Within GW (G₀W₀@PBE), ScGaAlN3 (P3m1) (+5.4% shear strain between [1-100] and [11-20]) is found to have a computed band gap of 2.34 eV.
ScB2N3 (No. 42) was studied in DFT-LDA, where its computed band gap equals 0.73 eV.
Within r2SCAN+rVV10, TaHf2C3 (No. 12) is found to have a computed band gap of 0.00 eV.
iron phosphorus trisulfide (No. 12) was studied in rev-vdW-DF2 (remark: not the ground state; doubtful: the gap is so narrow that the bands may be crossed or inverted), where its computed band gap equals 0.11 eV.
Within PBE+D3(BJ), Bi2SbSe3 (P3m1) (-1% biaxial strain in the (0001) plane) is found to have a computed band gap of 0.00 eV.
Within hybrid DFT (HSE06), ZrTiCaPbO6 (No. 216) is found to have a computed band gap of 4.06 eV.
sodium nickel oxide (No. 63) (antiferromagnetic order between adjacent (001) planes) was studied in DFT-LDA, where its computed band gap equals 0.00 eV.
Within BLYP+U, NiHgF3 (Pm-3m) (no spin) is found to have a computed band gap of 0.00 eV.
Within DFT-LDA, ordered CdSe0.5Te0.5 (No. 156) is found to have a computed band gap of 0.19 eV.
Within HSE06@PBE, WSnO5 (No. 6) ((001) plane strained biaxially by +1.5%, remaining dimensions unchanged) is found to have a computed band gap of 2.16 eV.
Within DFT (PBEsol), LiNa5Se6 (No. 189) (at p = 6 GPa) is found to have a computed band gap of 0.00 eV.
Within GW (G₀W₀@PBE), cubic CsO4Cl is found to have a computed band gap of 8.54 eV.
Within DFT (PBEsol), FeRuTe4 (No. 10) (remark: doubtful: so small a gap may close between the k-points) is found to have a computed band gap of 0.02 eV.
Experiment gives AlGa2N3 (alloy, P63mc) a band gap of 4.09 eV (film, photoluminescence peak). Within DFT (r2SCAN), AlGa2N3 (No. 156) is found to have a computed band gap of 2.97 eV.
Within PBE0, CdBa3P2O (No. 123) (in the Ba3ZnP2O lattice) is found to have a computed band gap of 1.94 eV.
Nb2TiN3 (No. 164) was studied in PW91, where its computed band gap equals 0.00 eV.
Within DFT (PBE), YSi2NbO8 (No. 119) is found to have a computed band gap of 2.69 eV.
When unstrained MgSiO3 (enstatite, Pbca) is measured, the band gap is 8.8 eV (300 K, normal-incidence specular reflectance). high-temperature clinoenstatite (magnesium metasilicate) ((001)-plane biaxial strain: +1.5%) was studied in PBE0, where its computed band gap equals 7.28 eV.
Within PBEsol+U, KLaTi2O6 (Amm2) (-1% uniaxial strain along [001]) is found to have a computed band gap of 2.26 eV.
Within DFT-LDA, rhodium aluminide (No. 194) is found to have a computed band gap of 0.00 eV.
Within HSE06@PBE, Ga2In2SSe3 (No. 156) ((0001) plane strained biaxially by +2.4%, remaining dimensions unchanged) is found to have a computed band gap of 0.78 eV.
ZnHgSTe (No. 156) ((0001)-plane biaxial strain: +1.5%) was studied in DFT (PBEsol), where its computed band gap equals 0.00 eV.
indium oxyfluoride (No. 70) (shear strain of +6.75% between the [100] and [010] directions) was studied in HSE06@PBE, where its computed band gap equals 2.90 eV.
CaCdMg2Se4 (No. 8) ((001)-plane biaxial strain: +2%) was studied in GLLB-SC, where its computed band gap equals 3.52 eV.
TaWS4 (P-6m2) (+2% biaxial strain in the (0001) plane) was studied in DFT-LDA, where its computed band gap equals 0.00 eV.
Within PBE0@PBE, GeBiSb3S7 (No. 156) is found to have a computed band gap of 1.40 eV.
AlGa4InP6 (No. 8) ((100)-plane biaxial strain: +0.5%) was studied in DFT (PBE), where its computed band gap equals 1.37 eV.
CdGe2I6 (No. 164) (shear strain of +0.75% between the [11-20] and [1-100] directions) was studied in rev-vdW-DF2, where its computed band gap equals 1.78 eV.
NbHf2TiSi8 (No. 25) was studied in PW91, where its computed band gap equals 0.00 eV.
When Gd2O3 (Ia-3) is measured, the band gap is 5.3 eV (approximate). gadolinia (No. 115) was studied in HSEsol, where its computed band gap equals 2.61 eV.
Within PBE+D3(BJ), In4Te2SeS (No. 156) is found to have a computed band gap of 0.16 eV.
Within DFT (PBE), Fe5Co2Pt3 (P4/mmm) (on the lattice of Fe5Co2Ni3) is found to have a computed band gap of 0.00 eV.